First-principles data

Q: What does r2SCAN meta-GGA give for CsRbLi2Zn2S4 in C2?
A: The formation energy is -1.30 eV/atom.

Task: estimate the DD-RSH-CAM result for Lu2AlGaN4 in C2/m.
Answer: calculated smallest direct gap 3.256 eV

Task: estimate the OFR2 result for Pd3Au in I4/mmm (remark: doubtful).
Answer: density of states within about 0.2 eV of the Fermi level 1.563 states/eV per atom and mean Fermi velocity 2.415 10⁵ m/s

Q: What does revM11 give for Mg3Nb2O8 in R-3m (on the lattice of Mg3V2O8)?
A: The calculated smallest direct gap is 11.92 eV.

Task: estimate the HSE06 hybrid DFT result for WVO4 in Imm2.
Answer: magnetic moment 0.50 μB/atom

Task: estimate the WC result for ordered Mg0.2Cd0.8Te in I-4m2.
Answer: volume 34.3 Å³/atom

In the lab, GaN (P63mc) shows a formation enthalpy of -0.54 eV/atom.
Task: estimate the DFT (PBEsol) result for zinc-blende GaN in F-43m.
Answer: formation energy -0.58 eV/atom

In experiments on PbS (Fm-3m) at ambient pressure, the static permittivity is 169 (298 K).
Task: estimate the r2SCAN meta-GGA result for lead sulfide (PbS) in P2_1/m (at 1.5 GPa) (remark: doubtful).
Answer: static dielectric constant 32.5

Q: What does evGW@r²SCAN give for ordered AlTe0.5Se0.5 in R3m?
A: The calculated smallest direct gap is 2.603 eV.

Experiment gives unstrained In0.8Ga0.2P (alloy, F-43m) a band gap of 1.54 eV (single crystal, 300 K, direct, absorption).
Q: What does r²SCAN+D3(BJ)-ATM give for ordered In0.8Ga0.2P in I-4 (-4.5% uniaxial strain along [100], other dimensions held)?
A: The calculated band gap is 1.37 eV.

Task: estimate the PET-MAD-S 1.6 (machine-learned potential) result for Ta3P5 in Cmcm (+3% biaxial strain in the (010) plane).
Answer: lowest optical phonon at the zone centre (negative if imaginary) 36.30 cm⁻¹

Task: estimate the DD-r²SCANH result for Ca2HfZrN4 in P2/m.
Answer: calculated band gap 1.53 eV

Task: estimate the DFT (PBEsol) result for Al2Se5 in I4/m.
Answer: calculated band gap 1.67 eV

Q: What does DFT (PBEsol) give for Cd3TeS2 in C2 (remark: doubtful: the cell and its end members may not have kept one structure)?
A: The energy of mixing from CdTe and CdS in the P3121 structure is 27.05 meV/atom.

Task: estimate the HSE06 hybrid DFT result for ScPtZn in I4mm.
Answer: density of states within about 0.2 eV of the Fermi level 0.244 states/eV per atom and mean Fermi velocity 6.806 10⁵ m/s

Q: What does HSE06 hybrid DFT give for Ga3AlAs2Sb2 in P3m1 (remark: doubtful: the gap is so narrow that the bands may be inverted)?
A: The electron effective mass is 0.05 m_e.

Task: estimate the vdW-DF3-opt2 result for Cu2Rh3Al5 in P4/mmm.
Answer: density of states within about 0.2 eV of the Fermi level 0.280 states/eV per atom

Task: estimate the HSE06 hybrid DFT result for In2GeO in R-3m.
Answer: volume 19.3 Å³/atom

Task: estimate the PBE0-1/3 result for Sb2SO6 in C2/c (-2.25% biaxial strain in the (010) plane).
Answer: calculated band gap 5.63 eV

Task: estimate the DFT (PBEsol) result for Al5N2As3 in I-4m2 (on the lattice of Ga5N2As3) (remark: without LO-TO splitting).
Answer: highest zone-center phonon 542 cm-1

Q: What does r²SCAN-L give for Ba2ZrPbO6 in I4/m (remark: doubtful)?
A: The hole mass (harmonic mean over directions) is 2.723 m_e.

Q: What does DFT (PBEsol) give for CaAu2In in P4/mmm?
A: The density of states within about 0.2 eV of the Fermi level is 0.368 states/eV per atom, the mean Fermi velocity is 8.873 10⁵ m/s, the shear modulus (Hill average) is 23.75 GPa, the Young's modulus (Hill average) is 64.46 GPa, the elastic constant C11 is 107.5 GPa and the elastic constant C12 is 49.12 GPa.

Task: estimate the DFT (PBEsol) result for LuHfTaO6 in P4_2nm.
Answer: elastic constant C13 139.7 GPa, elastic constant C33 442.4 GPa, elastic constant C44 85.50 GPa and Poisson's ratio (Hill average) 0.304

Task: estimate the r²SCAN+SOC result for Zr2HfIn3 in P4/mmm.
Answer: density of states within about 0.2 eV of the Fermi level 0.558 states/eV per atom

Task: estimate the r²SCAN-L result for Ta2Nb2GeSi in P4mm.
Answer: density of states within about 0.2 eV of the Fermi level 0.492 states/eV per atom

Task: estimate the HISS result for HfTaN in Cmmm (on the lattice of HfZrN).
Answer: density of states within about 0.2 eV of the Fermi level 0.399 states/eV per atom

Task: estimate the DFT (PBEsol) result for SrMgAl3 in I-4m2.
Answer: elastic constant C33 114.4 GPa, elastic constant C44 46.56 GPa, Drude plasma energy (mean over directions) 4.093 eV, Drude plasma energy (in the basal plane) 4.623 eV, Drude plasma energy (along c) 2.739 eV and resistivity times mean free path, ρλ (mean over directions) 22.35 10⁻¹⁶ Ω m²

Q: What does DFT (PBEsol) give for ordered InAs0.5Sb0.5 in Pmn2_1?
A: The formation energy is -0.12 eV/atom.

Task: estimate the HSE06 hybrid DFT result for MgPtZn in Pm.
Answer: density of states within about 0.2 eV of the Fermi level 0.251 states/eV per atom

Q: What does HSE06 hybrid DFT give for Ta3W2Rh in P4/mmm?
A: The calculated band gap is 0.00 eV.

Task: estimate the DFT (PBEsol) result for Ag4Pt2GaSi in P-6m2.
Answer: lowest optical phonon at the zone centre (negative if imaginary) 42.88 cm⁻¹

Task: estimate the HSE06 hybrid DFT result for InAl3P2SbAs in Cm.
Answer: formation energy -0.47 eV/atom